formula	space group	system	theory	remark	result	experiment
TaAl2	Pnma, orthorhombic	manganese atom occupying a tantalum lattice site (Mn_Ta), 1 out of 8	r²SCAN+rVV10	-	density of states within about 0.4 eV of the Fermi level 0.350 states/eV per atom; spin polarisation near the Fermi level -4.23 %; net spin moment of the cell 3.339 μB; largest spin moment on one atom 3.357 μB	-
Pb2TaRuO6	R-3, rhombohedral	gallium atom occupying a lead lattice site (Ga_Pb), 1 out of 6	r²SCAN+rVV10	-	density of states within about 0.4 eV of the Fermi level 0.267 states/eV per atom; spin polarisation near the Fermi level -93.46 %; net spin moment of the cell 4 μB; largest spin moment on one atom 0.890 μB	-
Rb2AuCuTe2	-	slab model of the (100) surface, thickness ≈ 8 Å, indices referred to the ordered cell	HISS	-	calculated smallest direct gap 2.410 eV	-
Zr6MoAg	C2/m, monoclinic	(100) face, 9.3 Å slab	HSE06	doubtful: it includes the strain energy of another functional's geometry	surface energy 1.57 J/m²	-
Bi2S3 (bismuth(III) sulfide)	P-1, triclinic	-	r2SCAN	-	lattice constant a 4.050 Å; lattice constant b 8.968 Å; lattice constant c 11.31 Å	-
LiAuH2	R-3m, rhombohedral	-	PBEsol	-	bulk modulus 43 GPa	-
YVO4 (yttrium orthovanadate)	C2/c, monoclinic	lead atom occupying a vanadium lattice site (Pb_V), 1 out of 4	LDA+U	-	net spin moment of the cell 1 μB; largest spin moment on one atom 0.155 μB	-
Sc2Ru4GaAl	P4/mmm	-	r2SCAN	-	lattice constant a 4.376 Å; lattice constant c 6.193 Å; density 8.274 g/cm³; mean distance to the nearest neighbour 2.679 Å; mean distance from Al to its 8 nearest neighbours 2.678 Å	-
HfTaSe2Te2	Cm, monoclinic	two-dimensional crystal, 1 monolayer	rVV10	-	cleavage energy 0.45 J/m²	-
Sr2ZnPBi	P-1, triclinic	tin atom occupying a bismuth lattice site (Sn_Bi), 1 out of 6	r2SCAN	-	lattice constant a 4.439 Å; lattice constant b 7.694 Å; lattice constant c 9.528 Å; mean distance from the doped site to its 2 nearest neighbours 2.642 Å; change in volume per atom -0.188 %	-
ThRh2B2C	I4/mmm, tetragonal	nitrogen atom occupying a boron lattice site (N_B), 1 out of 10	SevenNet-l3i5 (machine-learned potential)	-	substitution energy 1.63 eV	-
Ga7CuTe9	P1, triclinic	middle impurity pair	PBEsol	doubtful: the cells may differ in a second way, such as a distortion that only some of them made, so their differences needn't come from the stated change	interaction energy of the pair (negative for attraction) -1.126 eV	-
CaNiSiGe2	I4mm, tetragonal	(100) face, 6.3 Å slab	HSE06	doubtful: it includes the strain energy of another functional's geometry	surface energy 0.92 J/m²	-
VCo3	R-3m, rhombohedral	(0001) face, 8.0 Å slab	r2SCAN	doubtful	calculated band gap 0.00 eV	-
WV2IrO8	Imm2, orthorhombic	molybdenum atom occupying a vanadium lattice site (Mo_V) (site 2 of 2), 1 out of 6	BLYP	-	density of states within about 0.4 eV of the Fermi level 0.331 states/eV per atom; spin polarisation near the Fermi level 70.36 %; net spin moment of the cell 7.434 μB; largest spin moment on one atom 1.568 μB	-
ordered CoZnSn0.5Si0.25Ge0.25	Imm2, orthorhombic	-	rSCAN	-	density of states within about 0.4 eV of the Fermi level 0.555 states/eV per atom	-
LiNb3O8 (lithium triniobate)	P21/m, monoclinic	cadmium atom occupying a lithium lattice site (Cd_Li), 1 out of 4	LDA	-	calculated widest gap near the Fermi level 2.523 eV; calculated gap between filled and empty levels 0.000 eV	undoped LiNb3O8 (P21/c): band gap 3.89 eV (powder, optical absorption edge)
PtPdS4	P21/c, monoclinic	neutral platinum-on-palladium antisite defect (Pt_Pd), simulation box of 24 atoms	r²SCAN+rVV10	-	mean outward shift of the defect site's first shell of neighbours -0.014 Å; largest shift of a host atom 0.023 Å	-
Zr2Sn	I4/mmm, tetragonal	(001) face, 14.3 Å slab	r2SCAN	-	density of states within about 0.2 eV of the Fermi level 1.505 states/eV per atom	-
Y2Pd5Si2	P4/mmm, tetragonal	neutral silicon vacancy defect (Vac_Si), relative to the pure elements, supercell of 36 atoms	PBEsol	-	formation energy 2.55 eV	-
WMo2Se6	Cm, monoclinic	two-dimensional crystal, 1 monolayer	rev-vdW-DF2	-	formation energy -0.57 eV per atom	-
PtNi3Al6	P3m1, trigonal	(11-20) face, 6.1 Å slab	PBEsol	doubtful	density of states within about 0.2 eV of the Fermi level 0.496 states/eV per atom	-
Mg4SeTe3	Amm2	-	LDA	-	formation energy -0.92 eV per atom	-
Ba2MgSO6	Fm-3m, cubic	-	HSE06@PBE	-	calculated smallest direct gap 3.316 eV	-